Compound & Space group & System & Method & Remark & Result & lab value \\
\hline
hcp Ni & P63/mmc & +3% uniaxial strain along [0001], other dimensions held & PET-OMat-S (machine-learned potential) & - & strain energy Es 10.35 meV/atom; uniaxial stress (tension positive) 9.829 GPa & - \\
NbNi3Te4 & P-43m & - & GGA-PBEsol & - & volume per atom 23 Å3/atom & - \\
Ruddlesden-Popper Ba2SnO4 & I4/mmm & - & HSE & - & unit-cell edge length a 4.153 Å; c lattice constant 13.26 Å; theoretical density 6.640 g/cm^3; ⟨dNN⟩ 2.229 Å; shortest Sn–neighbor distance in the first coordination shell 2.061 Å; distance from Sn to its farthest first-shell neighbor 2.077 Å & a = 4.146, c = 13.29 Å (powder X-ray diffraction); Ba2SnO4 (I4/mmm): density = 6.4 g/cm³ (nanostructure, experimental, nanocrystalline powder, hydrostatic in toluene) \\
NbWTa2Te8 & #25 & - & r²SCAN+rVV10 & - & average DOS within approximately ±0.4 eV of the Fermi level 0.555 states/eV per atom & - \\
IrAuCu4 & Pmmm & - & HSE & doubtful: it includes the strain energy of another functional's geometry & formation energy from the elements 0.1 eV per atom & - \\
LiLuPtGe & #216 & cell parameters taken from LiLuNiGe & MS1 & - & calculated direct gap Eg,dir 1.457 eV & - \\
CsK2RhO2 & #139 & +2% biaxial strain parallel to (001) & HSE & - & maximum atom-resolved spin moment 1.466 μ_B; strain energy Es 2.180 meV/atom; average in-plane normal stress (+ tensile, − compressive) 0.829 GPa & - \\
LaYCN2O2 & #156 & - & LAK & - & me* 0.84 mₑ & - \\